Crystal & Symmetry & Theory & Average volume per atom [A^3/atom] & experiment \\
\hline
TaCoNi2 & Pmmn & DFT (r2SCAN) & 12.1 & - \\
NaLiTa7C6N2 & P3m1 & DFT (r2SCAN) & 12.0 & - \\
Ca8Ga12O25(O2) & Amm2, #38 & hybrid DFT (HSE06) & 15.8 & - \\
H3P7O9 & P-1, #2 & DFT (r2SCAN) & 16.6 & - \\
ZnGeO3 & Pnma, #62 & r²SCANh & 9.2 & - \\
LiTaMoO6 (lithium tantalum molybdenum oxide) & P-421m, #113 & hybrid DFT (HSE06) & 11.2 & - \\
Ag3F5 & C2/m & DFT (r2SCAN) & 14.9 & - \\
Ti9N7 & C2/m & DFT (r2SCAN) & 10.6 & - \\
Ba2Cu3CoS4 (barium copper cobalt sulfide) & C222, #21 & DFT-PBEsol & 18.0 & - \\
CoTeO3 & R-3, #148 & r²SCAN+U+rVV10 & 14.6 & - \\
Ta5C4N & P63/mmc, #194 & DFT (r2SCAN) & 11.1 & - \\
RuPd intermetallic & P4/nmm, #129 & DFT (r2SCAN) & 14.2 & - \\
rocksalt TaC & - & DFT (LDA) & 10.8 & volume 11.04 Å³/atom (diffraction) \\
Mn2InSbO6 & P-1, #2 & r²SCAN+U & 12.6 & - \\
Hf2Ti7VN10 (hafnium titanium vanadium nitride) & Pm, #6 & DFT (r2SCAN) & 10.0 & - \\
KNiVS4 (potassium nickel vanadium sulfide) & P42/mnm, #136 & r²SCAN+rVV10 & 24.2 & - \\
HgZnSn2P4 (mercury zinc tin phosphide) & I-4, #82 & r²SCAN+rVV10 & 23.7 & - \\
Pb2Sc5Hf2N6 (lead scandium hafnium nitride) & P63/mmc, #194 & DFT (r2SCAN) & 14.8 & - \\
K7Sc15S18 (potassium scandium sulfide) & P-3, #147 & r²SCAN+rVV10 & 24.8 & - \\
Ta6W5Bi2 intermetallic & I4/mmm, #139 & DFT (r2SCAN) & 19.1 & - \\
YZr2O5Cl & P21/c, #14 & r²SCAN+rVV10 & 13.5 & - \\
LiCaZnAlO4 & I-4 & DFT (r2SCAN) & 11.2 & - \\
ZnGaON & R3m, #160 & r²SCAN+rVV10 & 11.5 & - \\
Cu4Mg7GaAl4Se16 & P-4, #81 & DFT (r2SCAN) & 24.0 & - \\